{"formula": "WO3", "sg": "Pnma, #62", "lab value": "WO3 (P21/c): formation enthalpy = -842.9 kJ/mol", "xc": "HSE06", "heat of formation [eV/atom]": -2.12}